zinc-blende indium antimonide in No. 216, (110) facet, 6.9 Å film
functional: MS2
ionization potential: 4.71 eV
observed: ionisation energy 4.77 eV (single crystal, (110) face, photoelectric threshold)

GaS, As substituting for S in a sheet, under +1.2% of biaxial strain in its plane, 5.56% As
functional: AM05
ionization potential: 5.59 eV

Sb2S2BrI, selenium at the iodine position (Se_{I}) in a sheet, 16.7% Se
functional: HSEsol
ionization potential: 6.25 eV

Ga2AlPAs2 in No. 44, (010) facet, 12.0 Å film
functional: HSE06@PBE
ionization potential: 5.52 eV

InAlAsBi in No. 160, (11-20) facet, 20.1 Å film
functional: HSEsol
ionization potential: 4.83 eV

Ga4AlP5 in R3m, (11-20) surface, 7.7 Å film
functional: AM05
ionization potential: 5.36 eV

alpha-cristobalite silica, (001) facet, 5.3 Å film
functional: DFT-PBEsol
ionization potential: 7.93 eV
observed: SiO2 (amorphous): ionisation energy 9.4 eV

Sb4Se3Te3 in No. 10, 2D form, 2 layers
functional: HSE03
ionization potential: 5.08 eV

In2Al2PAs3 in No. 8, (010) facet, 6.1 Å film
functional: PBEsol+D3
ionization potential: 5.15 eV

BiSbTe3, 2D form
functional: DFT-PBEsol
ionization potential: 5.10 eV

InGaAsSb in R3m, (11-20) surface, 4.4 Å film
functional: RPBE
ionization potential: 4.96 eV

Pt3SSe5, phosphorus at the sulfur position (P_{S}) in a sheet, 1 in 4
functional: DFT-PBEsol
remark: doubtful
ionization potential: 5.37 eV

perovskite sodium magnesium fluoride in No. 62, (100) facet, 5.5 Å film
functional: DFT-r2SCAN
ionization potential: 8.22 eV

Al5GaN6 in No. 157, (10-10) facet, 9.4 Å film
functional: HSE06@PBE
ionization potential: 6.77 eV

gamma-InSe in R3m, sheet, 1 layer
functional: PBE0@PBE
ionization potential: 6.82 eV

silver bifluoride in No. 166, (11-20) facet, 5.5 Å film
functional: DFT (LDA)
ionization potential: 6.22 eV

In6Se5S in No. 8, 2D form, 1 layer
functional: PBE+D3(BJ)
remark: doubtful
ionization potential: 6.02 eV

Si2GeN4 in No. 11, (010) facet, 7.5 Å film
functional: MS2
ionization potential: 5.95 eV

zinc-blende gallium phosphide, (110) facet, 9.6 Å film
functional: DFT-r2SCAN
ionization potential: 5.60 eV
observed: ionisation energy 6.01 eV ((110) face)

B8 magnesium telluride, (10-10) facet, 18.1 Å film
functional: PBE+D4
ionization potential: 5.61 eV

4H-carbon, (0001) facet, 16.5 Å film, hydrogen-capped
functional: PW91
ionization potential: 3.37 eV

γ-GaSe in R3m, sheet, 4 layers
functional: r²SCAN+D3(BJ)
remark: doubtful
ionization potential: 5.50 eV
observed: GaSe (phase not stated): ionisation energy 5.4 eV

silver gallium oxide in No. 156, (11-20) facet, 4.8 Å film
functional: WC
remark: doubtful: the cells may differ in a second way, such as a distortion that only some of them made, so their differences needn't come from the stated change
ionization potential: 6.18 eV

rhombohedral boron nitride, 2D form, 2 layers
functional: DFT (LDA)
remark: doubtful
ionization potential: 6.06 eV

4H-germanium, (0001) facet, 13.4 Å film, hydrogen-capped
functional: LAK
ionization potential: 4.54 eV

NbSe2Br2 in No. 2, 2D form, 2 layers
functional: DFT (LDA)
ionization potential: 5.35 eV

cubic boron arsenide, (110) facet, 6.8 Å film
functional: DFT-PBE
ionization potential: 5.23 eV

zinc-blende silicon carbide, (110) facet, 9.2 Å film, hydrogen-capped
functional: DFT-PBEsol
ionization potential: 5.10 eV

WSSe, 2D form
functional: DFT-PBE
ionization potential: 5.33 eV

In2SeS in R3m, sheet, 3 layers
functional: DFT (LDA)
remark: doubtful
ionization potential: 6.12 eV

WMoS3Se in No. 6, 2D form, 1 layer
functional: DFT (LDA)
remark: doubtful
ionization potential: 6.17 eV

Ga2SeS in No. 164, 2D form, 4 layers
functional: r²SCAN+rVV10
ionization potential: 5.63 eV